DFT results

Formula & Symmetry & Case & Method & Result & expt. \\
\hline
CdCs$_{2}$SiO$_{4}$ & No. 29 & - & r2SCAN+rVV10 & calculated density 5.34 g/cm³; decomposition energy (negative if stable) 14 meV/atom; energy of cohesion 4.62 eV atom⁻¹ & - \\
LiWAs & F-43m & no spin & r2SCAN+rVV10 & cell volume per atom 16 A^3/atom & - \\
AgLiH$_{2}$ & No. 67 & NM calculation & r²SCAN & formation enthalpy -0.1 eV atom⁻¹ & - \\
ScZrPd6 & I4mm & - & phonons alone in r2SCAN, at 300 K & conduction-electron mean free path at 300 K calculated with r2SCAN plus any correction for spin-orbit interaction 15.1 nm; phonon contribution to the electrical resistivity at 300 K at the r2SCAN level, with any spin-orbit coupling (SOC) correction included 16.10 μΩ·cm & - \\
NbSiN$_{3}$ & No. 12 & - & r²SCAN & calculated density 5.00 g/cm³; energy of cohesion 6.10 eV atom⁻¹ & - \\
SbAsSe$_{2}$S & No. 14 & - & r2SCAN+rVV10 & cell volume per atom 27 A^3/atom & - \\
WB4 & P63/mmc & - & r²SCAN & cell volume per atom 8 A^3/atom & - \\
ordered Ta$_{1.5}$Nb$_{1.5}$Sn & No. 38 & - & r²SCAN & net magnetization 0.0 μB per atom & - \\
MgWO4 & C2/m & - & r2SCANh & cell volume per atom 13 A^3/atom & MgWO4 (P2/c): volume = 11.00 Å³/atom (diffraction) \\
HfScBa$_{2}$O$_{6}$ & No. 225 & - & r²SCAN & cell volume per atom 15 A^3/atom & - \\
AlScBiTe$_{3}$ & No. 164 & - & HSE06 with spin-orbit coupling & HSE06 band gap including spin–orbit coupling 0.22 eV; topological gap (HSE06) 0.22 eV & - \\
PdBa$_{2}$F$_{6}$ & No. 64 & - & r2SCAN+rVV10 & net magnetization 0.0 μB per atom & - \\
NaAu3Ga4S8 & Pbam & gap: own, wavelength: 589, thickness: 500 & r2SCAN with independent particles and r2SCANh's gap, at 589 nm & index of refraction at λ = 589 nm (if hν is below the direct bandgap) 2.54; birefringence at 589 nm (if below the direct band gap) 0.298 & - \\
Sn$_{3}$Ca & No. 221 & - & LDA & formation enthalpy -0.5 eV atom⁻¹ & formation enthalpy = -43 kcal/mol (298 K) \\
Ir3In3Ge4 & Im-3m & - & r²SCAN & calculated density 10.91 g/cm³; decomposition energy (negative if stable) -58 meV/atom; energy of cohesion 4.72 eV atom⁻¹; density of states at the Fermi energy 0.31 per eV per atom & - \\
K3V5O14 & P-1 & - & r2SCAN+rVV10 & modulus of rigidity 12 GPa; modulus of elasticity in tension 32 GPa & - \\
Cu4Zn3Al & Im-3m & spin-orbit: if heavy & phonons alone in r2SCAN, at 300 K & resistivity due to electron-phonon scattering at 300 K 4.74 μΩ·cm; conduction-electron mean free path at 300 K calculated with r2SCAN plus any correction for spin-orbit interaction 20.0 nm & - \\
hexafluoroethane & No. 148 & - & r2SCAN+rVV10 & bulk modulus B$_{0}$ 12 GPa & - \\
TcCr$_{2}$O$_{6}$ & No. 136 & - & r2SCAN+U & cell volume per atom 10 A^3/atom & - \\
AuBiS$_{2}$ & No. 156 & - & rev-vdW-DF2 & formation enthalpy -0.1 eV atom⁻¹ & - \\
LaSiBO$_{5}$ & No. 7 & - & HSE & formation enthalpy -3.0 eV atom⁻¹ & - \\
yttrium oxytungstate & No. 19 & - & r2SCAN, Reuss's bound at 300 K & r2SCAN Reuss-averaged bulk modulus at 300 K 142.9 GPa & - \\
Ta$_{3}$GaN$_{6}$ & No. 36 & - & r2SCANh & cell volume per atom 11 A^3/atom & - \\
NbTcB3 & Cmcm & (170) surface & r²SCAN & work function Φ 4.6 eV & - \\